| compound | symmetry | system | observed | theory | remark | result |
|---|---|---|---|---|---|---|
| Co3CuO | Pm-3m | - | - | r²SCAN | - | lowest zone-center optical phonon frequency (negative if imaginary) 132.0 cm-1 |
| calcium hafnium titanium oxide (Ca2HfTiO6) | I4/m, no. 87 | ε_[100] = +2.4%, uniaxial | - | vdW-DF2 | - | E(ε) − E(0) 4.150 meV/atom; uniaxial stress (tension positive) 4.488 GPa |
| hafnium zirconium oxide (Hf3ZrO8) | P-4m2, no. 115 | -2% equibiaxial strain in (110) | - | PBEsol | - | computed VBM–CBM gap 4.2 eV |
| AgCdInSe4Si | I-4, no. 82 | - | - | HSE06 | - | ΔH_f -0.3 eV per atom |
| HfO8SiSn2 | Pmmn, no. 59 | - | - | r2SCAN-L | doubtful: it includes the strain energy of another functional's geometry | relative energy vs. Immm ordering -21.18 meV/atom |
| 4H-Ag | P63/mmc, no. 194 | [1-100]–[11-20] shear strain: +4.5% | - | r²SCAN | - | average distance from each atom to its closest neighbor 2.835 Å; minimum distance from Ag to its nearest neighbors 2.835 Å; longest Ag bond length in the first coordination shell 2.947 Å |
| tin germanide (SnGe11) | C222, no. 21 | - | - | PET-OMat-S (machine-learned potential) | - | cell volume per atom 25 Å3/atom |
| A15 AuTa3 | - | -3% (111) biaxial strain, out-of-plane dimension fixed | - | PBEsol | - | density of states within about 0.2 eV of the Fermi energy 1.347 states/eV per atom; E(ε) − E(0) 49.60 meV/atom; mean biaxial stress (tension positive) -16.25 GPa |
| AsBi2Te | R-3m, no. 166 | - | - | PBEsol | - | computed VBM–CBM gap 0.0 eV |
| CrAu3 | Pm-3m | spins parallel | - | PBEsol | - | net magnetic moment μ 1.1 μ_B/atom |
| intermetallic Ti2Cr3 | I4/mmm, no. 139 | - | - | r²SCAN | - | ΔH_f 0.2 eV per atom |
| β-BFe | Pnma, no. 62 | - | density = 6.73 g/cm³ (orthorhombic), a = 5.505 Å (powder XRD, on the paper's own axes) | r²SCAN | - | ρ_calc 6.791 g/cm³; average distance from each atom to its closest neighbor 1.956 Å; lattice parameter along the a axis 5.488 Å; lattice constant b 2.918 Å; unit cell dimension c 4.071 Å; average Fe-site bond length (6 nearest neighbors) 2.159 Å |
| cadmium magnesium telluride (Cd3Mg2Te5) | R3m, no. 160 | +2.4% equibiaxial strain in (0001) | - | PET-OMAD-S (machine-learned potential) | - | cell volume per atom 35 Å3/atom |
| intermetallic V7Zn | I4/mmm, no. 139 | - | - | PBEsol | - | elastic modulus C33 251.6 GPa; elastic modulus C44 27.87 GPa; ν_VRH 0.396; v_L (polycrystal) 5.994 km/s; polycrystalline transverse sound velocity 2.489 km/s; θ_D from the mean sound velocity 356.2 K |
| As2CMn6 | P-31m, no. 162 | at 10 GPa | - | HSE06 | doubtful | cell volume per atom 15 Å3/atom |
| zirconium niobium fluoride (ZrNbF6) | Fm-3m, no. 225 | - | - | SevenNet-0 (machine-learned potential) | - | elastic modulus C11 235.5 GPa; elastic modulus C12 31.46 GPa; elastic modulus C44 -23.58 GPa |
| Cu2GeSe8SiTl2 | C2, no. 5 | - | - | LDA | - | computed direct gap E_g,dir 0.270 eV |
| AgCu4NiSn2 | Pm | +2% biaxial strain in the (010) plane, other dimensions held | - | PBEsol | - | density of states within about 0.2 eV of the Fermi energy 0.401 states/eV per atom; E(ε) − E(0) 8.535 meV/atom; mean biaxial stress (tension positive) 4.738 GPa |
| InOPZn | Pmc21, no. 26 | [100] axis strained by -2.25%, remaining dimensions unchanged | - | v2-sregTM | - | density of states within about 0.2 eV of the Fermi energy 0.064 states/eV per atom |
| hafnium niobium boride (Hf2NbB4) | Immm, no. 71 | - | - | WC | - | density of states within about 0.2 eV of the Fermi energy 0.347 states/eV per atom |
| C26H16 | P-1, no. 2 | at 0.5 GPa | C26H16 (P-1) at ambient pressure: volume = 9.36 Å³/atom (123 K, diffraction) | rVV10 | - | cell volume per atom 9 Å3/atom |
| Ca2Co2NSi | Immm, no. 71 | -1.5% (010) biaxial strain, out-of-plane dimension fixed | - | MACE-MPA-0 (machine-learned potential) | - | E(ε) − E(0) 3.823 meV/atom; mean biaxial stress (tension positive) -2.590 GPa |
| Cl2MnN3SSe | P-1, no. 2 | - | - | MACE-MPA-0 (machine-learned potential) | doubtful: it includes the strain energy of another functional's geometry | ΔH_f 0.0 eV per atom |
| Cs2PbF2I4 | I4/mmm | - | - | HSE06 | - | electron effective mass m* 0.49 m_0 |